{"formula": "MnFePtGa", "sg": "F-43m, No. 216", "case": "fixed MnFeNiGa cell", "xc": "hybrid DFT (HSE06)", "remark": "doubtful", "lowest optical phonon at the zone centre (negative if imaginary) [cm⁻¹]": -209.6}
{"formula": "NaY2AgSe4", "sg": "P2/m, No. 10", "case": "uniaxial strain ε = -3% along [010]", "xc": "DFT (r2SCAN)", "remark": "without LO-TO splitting", "highest zone-center phonon frequency [cm⁻¹]": 224}
{"formula": "InAlPAs", "sg": "R3m, No. 160", "case": "ε_biax = +1% in the (0001) plane, all other strains zero", "xc": "DFT (r2SCAN)", "mean distance to the nearest neighbour [Å]": 2.446, "shortest distance from In to its first shell of neighbours [Å]": 2.549, "longest distance from In to its first shell of neighbours [Å]": 2.652}
{"formula": "CrAlCl6", "sg": "R-3, No. 148", "xc": "mBJ", "largest spin moment on one atom [μB]": 2.729}
{"formula": "ordered Hf0.5Zr0.5Br4", "sg": "P2, No. 3", "xc": "MACE-MPA-0+D3(BJ) (machine-learned potential)", "lowest optical phonon at the zone centre (negative if imaginary) [cm⁻¹]": 32.72}
{"formula": "YCuSi", "sg": "P4/nmm, No. 129", "xc": "DFT-PBEsol", "formation energy [eV per atom]": -0.69}
{"formula": "coesite (SiO2)", "sg": "C2/c, No. 15", "xc": "DFT (r2SCAN)", "volume [Å³ per atom]": 11.5, "measured": "volume = 11.39 Å³/atom (diffraction)"}
{"formula": "CaMgLaWO6", "sg": "Cm, No. 8", "xc": "hybrid DFT (HSE06)", "formation energy [eV per atom]": -2.60}
{"formula": "LiCo2Si", "sg": "Fm-3m, No. 225", "xc": "mBEEF", "formation energy [eV per atom]": -0.43}
{"formula": "LiCuO", "sg": "I4/mmm, No. 139", "xc": "DFT (r2SCAN)", "remark": "without LO-TO splitting", "highest zone-center phonon frequency [cm⁻¹]": 627}
{"formula": "RbCsAg3AuAs2", "sg": "Cm", "xc": "hybrid DFT (HSE06)", "calculated band gap [eV]": 1.32}
{"formula": "Ag2TlBiCl6", "sg": "R3", "case": "+1% biaxial strain in the (0001) plane", "xc": "DD-PBE0", "calculated band gap [eV]": 4.75}
{"formula": "In2O3", "sg": "Pnma, No. 62", "xc": "vdW-DF2", "formation energy [eV per atom]": -1.54, "measured": "In2O3 (C-M2O3 type, Ia-3): formation enthalpy = -926 kJ/mol (298 K)"}
{"formula": "LiMgTlO3", "sg": "Imm2, No. 44", "xc": "DFT (LDA)", "calculated band gap [eV]": 0.86}
{"formula": "ordered Hf0.25Ti0.75P", "sg": "Pm-3m, No. 221", "xc": "hybrid DFT (HSE06)", "bulk modulus [GPa]": 148}
{"formula": "Cd6ZrO8", "sg": "Fm-3m, No. 225", "xc": "vdW-DF2", "remark": "without LO-TO splitting", "highest zone-center phonon frequency [cm⁻¹]": 548}